ZrHf2NbSi4 in Pmmm, #47 by MACE-MPA-0 (machine-learned potential) (remark: without LO-TO splitting) → top zone-centre optical mode 371 cm^-1
Ni4Mg3Si3 in Pm, #6 by SevenNet-0 (machine-learned potential) (remark: without LO-TO splitting) → top zone-centre optical mode 399 cm^-1
CsReS4 in I41/amd, #141 by GGA-PBE (remark: without LO-TO splitting) → top zone-centre optical mode 503 cm^-1
Ti7CoSi8 in Pm, #6 by MACE-MPA-0 (machine-learned potential) (remark: without LO-TO splitting) → top zone-centre optical mode 408 cm^-1
diamond cubic Si in Fd-3m, #227 by AM05 (remark: without LO-TO splitting) → top zone-centre optical mode 505 cm^-1; vs expt.: highest zone-centre phonon = 520 cm⁻¹ (Raman scattering)
Na2CoFeF6 in C2/m, #12 by GGA-PBE (remark: without LO-TO splitting) → top zone-centre optical mode 399 cm^-1
Y2ScInN4 in C2/m, #12 by GGA-PBEsol (remark: without LO-TO splitting) → top zone-centre optical mode 569 cm^-1
dhcp Ag by GFN1-xTB (tight binding) (remark: without LO-TO splitting) → top zone-centre optical mode 162 cm^-1
InCu7O4 in C2/m, #12, -3% (001) biaxial strain by MACE-MPA-0 (machine-learned potential) (remark: without LO-TO splitting) → top zone-centre optical mode 638 cm^-1
Al3AsBi2 in P3m1, on the lattice of Al3AsSb2 by DFT-LDA (remark: without LO-TO splitting) → top zone-centre optical mode 374 cm^-1
Li2ZrMoO6 in R3, #146 by PET-OMAD-S (machine-learned potential) (remark: without LO-TO splitting) → top zone-centre optical mode 850 cm^-1
Pb2HfTiO6 in P4mm, #99 by GGA-PBEsol (remark: without LO-TO splitting) → top zone-centre optical mode 777 cm^-1
AsSbSe3 in R3m by PET-OMAD-S+D3(BJ) (machine-learned potential) (remark: without LO-TO splitting) → top zone-centre optical mode 227 cm^-1
NbNiGe2Si2 in C2, #5 by PET-OMat-S (machine-learned potential) (remark: without LO-TO splitting) → top zone-centre optical mode 347 cm^-1
CuPt-ordered Ga2PAs by DFT-LDA (remark: without LO-TO splitting) → top zone-centre optical mode 361 cm^-1
RuTi in Pm-3m, #221, keeping the RuZr lattice by PET-OMAD-S (machine-learned potential) (remark: without LO-TO splitting) → top zone-centre optical mode 126 cm^-1
In2SeS in R3m, +1.5% biaxial strain in the (0001) plane, other dimensions held by optB88-vdW (remark: without LO-TO splitting) → top zone-centre optical mode 247 cm^-1
NaReO4 in I41/a, #88, +1.2% (001) biaxial strain by GGA-PBEsol (remark: without LO-TO splitting) → top zone-centre optical mode 961 cm^-1
α′-Ag3In in Pm-3m, #221 by MACE-MPA-0 (machine-learned potential) (remark: without LO-TO splitting) → top zone-centre optical mode 132 cm^-1
LiCuIn2Se4 in I-4, #82, -3.6% (001) biaxial strain by PET-OMAD-S (machine-learned potential) (remark: without LO-TO splitting) → top zone-centre optical mode 398 cm^-1
YInN2 in I41/amd, #141 by SevenNet-l3i5 (machine-learned potential) (remark: without LO-TO splitting) → top zone-centre optical mode 489 cm^-1
ZrGeO4 in P21/c, #14 by MACE-MPA-0+D3(BJ) (machine-learned potential) (remark: without LO-TO splitting) → top zone-centre optical mode 752 cm^-1; vs expt.: ZrGeO4 (I41/a): highest zone-centre phonon = 802 cm⁻¹ (powder, Raman spectroscopy)
ScInAl2N4 in P3m1, #156 by PET-MAD-S 1.6 (machine-learned potential) (remark: without LO-TO splitting) → top zone-centre optical mode 824 cm^-1
wurtzite BeO in P63mc, #186 by MACE-MPA-0 (machine-learned potential) (remark: without LO-TO splitting) → top zone-centre optical mode 853 cm^-1; vs expt.: highest zone-centre phonon = 1097 cm⁻¹ (bromellite, Raman)
ZrTaCSi in R3m by SevenNet-l3i5 (machine-learned potential) (remark: without LO-TO splitting) → top zone-centre optical mode 553 cm^-1
SnSrTi2O6 in Fm-3m by SevenNet-0 (machine-learned potential) (remark: without LO-TO splitting) → top zone-centre optical mode 789 cm^-1
Ga5AlN6 in R3, #146 by GFN1-xTB (tight binding) (remark: without LO-TO splitting) → top zone-centre optical mode 500 cm^-1
Si5Ge3 in P-43m, #215 by r2SCAN meta-GGA (remark: without LO-TO splitting) → top zone-centre optical mode 474 cm^-1
ErSc in P-6m2, #187 by PET-OMat-S (machine-learned potential) (remark: without LO-TO splitting) → top zone-centre optical mode 170 cm^-1
ScBiSe2Te, two-dimensional crystal by r²SCAN+D3(BJ) (remark: without LO-TO splitting) → top zone-centre optical mode 258 cm^-1
CaTiO3 in P4mm, #99 by GGA-PBEsol (remark: doubtful; without LO-TO splitting) → top zone-centre optical mode 652 cm^-1
MgZr in R-3m, #166 by DFT-LDA (remark: without LO-TO splitting) → top zone-centre optical mode 238 cm^-1